DFT results

Task: estimate the MACE-MPA-0 (machine-learned potential) result for Ta4FeCo (I422).
Answer: elastic constant C44 63.16 GPa, Poisson's ratio νH in the Hill approximation 0.367, longitudinal sound speed in the polycrystalline material 4.745 km s⁻¹, transverse elastic wave velocity in the polycrystal 2.173 km s⁻¹ and Debye temperature (elastic) 291.6 K

Q: What does PBEsol+DMFT give for YTiGe (P4/nmm)?
A: The largest long-lived d-shell local moment in the paramagnetic state is 0.345 μB, the maximum equal-time d-shell moment is 1.664 μB and the quasiparticle mass renormalisation is 1.236.

Q: What does SCAN+rVV10 give for ZrSnO4 (P-421m) (2 + 2 superlattice)?
A: The directionally averaged hole effective mass (harmonic mean) is 1.742 m_e.

Q: What does DFT-PBEsol give for wurtzite GaN (P63mc)?
A: The me* is 0.17 m_e.
In the lab, it shows an electron mass of 0.22 m_e (300 K, experimental literature value).

Task: estimate the DFT (LDA) result for zinc-blende CdSe (F-43m).
Answer: Voigt–Reuss–Hill shear modulus 16.75 GPa, E_VRH 45.87 GPa, elastic constant C11 71.16 GPa, elastic constant C12 52.20 GPa, elastic constant C44 24.51 GPa and Poisson's ratio νH in the Hill approximation 0.369
Measurements on CdSe (F-43m) find a Young's modulus of 53 GPa (film, on GaSb (211)B substrate, nanoindentation). Measurements on CdSe (P63mc) find a shear modulus of 15.3 GPa and a Poisson's ratio of 0.37.

Q: What does PBEsol+SOC give for Ta4FeP (P4/mcc)?
A: The density of states within about 0.4 eV of the Fermi energy is 0.829 states/eV per atom.

Q: What does WC give for TiNbPt2Si2 (P2_1/c) ((2+2) SL) (remark: doubtful: it includes the strain energy of another functional's geometry)?
A: The enthalpy of formation is -0.97 eV per atom.

Q: What does HSE06+D3(BJ) give for a sheet of ZnSnO3 (two layers, parallel, O over Zn) (remark: doubtful)?
A: The EA is 5.68 eV.

Q: What does DFT-PBEsol give for TiV2Mo (Immm)?
A: The enthalpy of formation is -0.05 eV per atom.

Task: estimate the DFT-r2SCAN result for Mg2TiGeO6 (Amm2) (2 + 2 superlattice).
Answer: enthalpy of formation -2.71 eV per atom

Task: estimate the DFT-PBEsol result for ErPS4 (I4_1/amd).
Answer: lattice constant a 8.739 angstrom, c-axis lattice parameter 7.109 angstrom, ρ_calc 3.994 g cm⁻³, average nearest-neighbor distance 2.162 angstrom and mean bond length at the P site for 4-fold coordination 2.050 angstrom

Task: estimate the DFT-HSE06 result for CsBiTe2 (R3m).
Answer: theoretical band-gap energy 1.54 eV

Task: estimate the DFT-r2SCAN result for Mg2SeS (Pmc2_1) ((1+1) SL).
Answer: average volume per atom 24.3 Å³/atom

Task: estimate the HISS result for a sheet of SnZnS2 (two layers, parallel, S over S).
Answer: theoretical band-gap energy 0.00 eV

Task: estimate the PET-MAD-S 1.6 (machine-learned potential) result for ZrCd6 (Fm-3m).
Answer: Poisson's ratio νH in the Hill approximation 0.361, longitudinal sound speed in the polycrystalline material 3.074 km s⁻¹, transverse elastic wave velocity in the polycrystal 1.433 km s⁻¹ and Debye temperature (elastic) 166.5 K

Task: estimate the PET-OMat-S (machine-learned potential) result for MoPdNi2Ge2 (P4mm).
Answer: enthalpy of formation -0.22 eV per atom